{"compound": "beryllium silicate", "space_group": "#148", "method": "DD-r2SCANH", "theoretical Eg [eV]": 10.12, "experimental value": "band gap 8.5 eV (single crystal, 300 K, estimate from VUV reflection and luminescence excitation spectra)"}
{"compound": "CuLi2AsS4", "space_group": "#82", "method": "r²SCAN", "formation enthalpy [eV/atom]": -0.73}